First-principles data

compound; symmetry; experiment; theory; remark; atomic volume [Å^3/atom]
2H-SnS2; No. 164; -; rVV10; -; 24
ordered HfTe0.5Se0.5; No. 7; -; mBEEF; -; 21
La3CeCo2Ni2N2; Fmmm; -; DFT (r2SCAN); doubtful; 19
Zr2Sn; P4/nmm; -; DFT (PBEsol); -; 22
NiV2O6; No. 15; NiV2O6 (P-1): volume = 10.88 Å³/atom (diffraction); PET-OMat-S (machine-learned potential); -; 14
ordered InP0.75As0.25; No. 156; -; DFT (r2SCAN); -; 26
Zr2AuZn; No. 123; -; PET-MAD-S 1.6 (machine-learned potential); -; 19
Co4InSn4Pb3; No. 38; -; r2SCAN+rVV10; -; 19
CoNiW2P4; P-3m1; -; DFT (PBEsol); -; 13
Ni4Au3Al; No. 69; -; DFT (r2SCAN); -; 13
KNa2YBr5Cl; No. 1; -; DFT (PBEsol); -; 32
Zr4Zn2InGa; No. 65; -; DFT (PBEsol); -; 19
Sc2CuS2Te2O14; No. 2; -; SevenNet-l3i5 (machine-learned potential); -; 14
CaPtP; No. 194; -; DFT (PBEsol); -; 20
Al2Ga4AsP5; P1; -; DFT (r2SCAN); -; 21
Pb2Sn2TeS3; No. 123; -; DFT (r2SCAN); -; 28
Ta5RhPt4; No. 123; -; DFT (r2SCAN); -; 16
CdLaPd2; No. 166; -; DFT (PBEsol); -; 21
YScCSe; No. 160; -; DFT (r2SCAN); -; 18
Cs3SO4F; No. 215; -; DFT (r2SCAN); -; 23
TiNb2; Cmcm; -; DFT (PBEsol); -; 17
Sc2HfIn; No. 123; -; DFT (r2SCAN); -; 23
InAl2GaAs2Sb2; Cm; -; DFT (r2SCAN); -; 27
In3Ga3N3PAs2; P1; -; PET-OMAD-S (machine-learned potential); -; 18
Ca2LaYAl4Si4; No. 12; -; DFT (LDA); -; 21
Zr4Zn2O; No. 2; -; SevenNet-0 (machine-learned potential); -; 17
NaSi5Ge; No. 36; -; MACE-MPA-0 (machine-learned potential); doubtful: it relaxed to a cell whose proportions differ from the given one's by over 8%; 20
Rh2Au3Zn4; No. 164; -; DFT (r2SCAN); -; 15
CaCu3Ge4O12; No. 204; -; DFT (PBEsol); -; 9
Nb5Pt; P-1; -; DFT (r2SCAN); -; 18
MgSc5Se6; C2/m; -; PET-OMat-S (machine-learned potential); -; 21
Co5Ir7; No. 65; -; PET-OMat-S (machine-learned potential); -; 13